{"compound": "AuZrCaLi", "space_group": "F-43m, no. 216", "method": "PBEsol", "lowest optical phonon at the zone centre (negative if imaginary) [cm⁻¹]": 83.17}
{"compound": "NaLaOTe", "space_group": "P4/nmm, no. 129", "method": "HSE06", "lowest optical phonon at the zone centre (negative if imaginary) [cm⁻¹]": 54.83}
{"compound": "PdTl2Cl3Br", "space_group": "Amm2, no. 38", "system": "uniaxial [001] strain of +0.8%", "method": "PBEsol", "lowest optical phonon at the zone centre (negative if imaginary) [cm⁻¹]": 33.01, "mean electronic relative permittivity": 4.281, "long-wavelength refractive index (mean over directions)": 2.069}
{"compound": "zircon-type LuPO4", "space_group": "I41/amd", "method": "r2SCAN", "lowest optical phonon at the zone centre (negative if imaginary) [cm⁻¹]": 120.0, "mean lattice thermal conductivity at 300 K [W/(m K)]": 15.54, "lattice thermal conductivity across the c axis at 300 K [W/(m K)]": 14.20, "lattice thermal conductivity along the c axis at 300 K [W/(m K)]": 18.22, "mean lattice thermal conductivity at 300 K with a single isotope of each element [W/(m K)]": 15.56, "observed": "thermal conductivity 11.97 W/(m K) (polycrystal, 98% dense, 293 K, from thermal diffusivity and specific heat)"}